First-principles data

[DFT-PBE] Ga3AlN2As2 (Cm): electronic density of states near the Fermi level (within about 0.2 eV) = 0.051 states/eV per atom
[rev-vdW-DF2] bismuth tellurium iodide (BiTeI) (P21/c): enthalpy of formation = -0.47 eV atom⁻¹ [expt.: BiTeI (P3m1): formation enthalpy -82.58 kJ/mol, or -0.2853 eV/atom (298 K, EMF data of Aliev and Babanly 2008)]
[MACE-MPA-0+D3(BJ) (machine-learned potential)] δ-gallium monoselenide, (0001)-plane biaxial strain: +4.5%, cell clamped out of plane: strain energy Es = 32.59 meV atom⁻¹, ⟨σ∥⟩ (tension positive) = 4.241 GPa
[DFT-PBEsol] HfN (P63mc): ρ_calc = 11.12 g/cm³, average nearest-neighbor distance = 2.099 Å, unit cell dimension a = 3.456 Å, c-axis lattice parameter = 5.555 Å, shortest interatomic distance involving Hf = 2.099 Å [expt.: HfN (Fm-3m): density 13.8 g/cm³]
[DFT-PBEsol] LiSi2C4 (Amm2), on the lattice of LiGe2C4: electronic density of states near the Fermi level (within about 0.2 eV) = 0.283 states/eV per atom
[DFT-r2SCAN] Al2SeS (Pmn21): calculated minimum direct band gap = 2.078 eV
[DFT-r2SCAN] cubic perovskite caesium cadmium fluoride: calculated energy gap = 4.08 eV
[DFT-PBE] dithallium oxide (Tl2O), isolated sheet, strained +3% along both in-plane axes: VBM depth below vacuum = 4.64 eV
[DFT-PBEsol] TiSnO4 (F-43m): volume per atom = 26.6 A^3/atom
[DFT-PBE] GaLuO3 (Imm2): volume per atom = 11.6 A^3/atom
[mBJ] Ge2N2O (Cmc21), +3% biaxial strain parallel to (001): conduction-band effective mass = 0.34 m_e
[PBE+D3(BJ)] Hf4S7Se (Pm): ρ_calc = 6.343 g/cm³, average nearest-neighbor distance = 2.544 Å, unit cell dimension a = 6.259 Å, lattice constant b = 3.615 Å, c-axis lattice parameter = 11.77 Å, angle between the a and c axes of the conventional cell = 90.04 °
[PBE+D3(BJ)] ZnSn3O4 (I4mm), +1% strain applied along the [001] axis: average transverse strain = -0.057 %
[DFT (LDA)] TiSiC2 (R3m), +3.6% strain applied along the [0001] axis: strain energy Es = 15.47 meV atom⁻¹, σ_uniaxial (tensile > 0) = 12.17 GPa
[LDA (VWN)] Ruddlesden-Popper Ba2PbO4 (I4/mmm): calculated energy gap = 1.17 eV [expt.: band gap 1.45 eV (powder, diffuse reflectance)]
[PBE0@PBE] InGaS2 (P-6m2), on the lattice of InGaSe2: calculated energy gap = 1.86 eV
[DFT-r2SCAN] rutile WO2 (P42/mnm): enthalpy of formation = -2.02 eV atom⁻¹ [expt.: WO2 (P21/c): formation enthalpy -138.8 kcal/mol]
[PET-OMat-S (machine-learned potential)] Ni2InSn (Fm-3m), -2% biaxial strain in the (001) plane: volume per atom = 15.6 A^3/atom
[DFT-r2SCAN] rubidium hexafluoroantimonate (RbSbF6) (R-3): ε(0) = 4.9
[r2SCAN+D3(BJ)] WMoS2Te2 (Cm), (100)-plane biaxial strain: +1.5%, cell clamped out of plane: average nearest-neighbor distance = 2.510 Å, distance from tungsten to the closest atom in its first coordination shell = 2.391 Å, distance from W to its farthest first-shell neighbor = 2.392 Å
[DFT-PBEsol] LaFeGe (P-62m): electronic density of states near the Fermi level (within about 0.2 eV) = 0.935 states/eV per atom, spin polarisation near the Fermi level = -27.98 %, maximum atom-resolved spin moment = 2.473 Bohr magnetons
[PET-OMat-S (machine-learned potential)] MoTi2Al6 (C222): lowest Γ-point phonon frequency excluding acoustic modes (imaginary reported as negative) = -79.99 cm^-1
[DFT-r2SCAN] Pt3NiGe2Si2 (Pm): electronic density of states near the Fermi level (within about 0.2 eV) = 0.257 states/eV per atom
[MACE-MPA-0 (machine-learned potential)] IrNiSi2 (Pmc21): volume per atom = 13.3 A^3/atom